Computed values

orthorhombic Ge2Sn4SiC (No. 38), under uniaxial strain of -0.8% in the [100] direction; DFT-HSE06; volume: 24.8 A^3/atom
tetragonal Nb2Ti2C3 (No. 139); vdW-DF-cx; volume: 12.1 A^3/atom
tetragonal Ti4C5 (No. 87); DFT-PBEsol; volume: 10.9 A^3/atom
rhombohedral IrTi3Ta2 (No. 166); DFT-PBEsol; volume: 16.2 A^3/atom
monoclinic Nb2Ta2Zr (No. 12); r²SCAN+SOC; volume: 18.9 A^3/atom
NaGaIn2Cl6 (R-3); optB88-vdW; volume: 25.7 A^3/atom
orthorhombic SnCu6TeSe4S4 (No. 44); r²SCAN+rVV10; volume: 20.5 A^3/atom
VCu2Zn (P4/mmm); SCAN; volume: 12.2 A^3/atom
tetragonal Sr2Sb (No. 139); DFT (LDA); volume: 34.4 A^3/atom [experiment: volume = 36.29 Å³/atom (diffraction)]
monoclinic AlIn2P3 (No. 8); DFT-r2SCAN; volume: 20.8 A^3/atom
delafossite silver aluminum oxide (No. 166), under 3 GPa; vdW-DF; volume: 11.6 A^3/atom [experiment: AgAlO2 (P63/mmc) at ambient pressure: volume = 11.09 Å³/atom (diffraction)]
orthorhombic NiPtMo2 (No. 25); DFT-r2SCAN; volume: 14.1 A^3/atom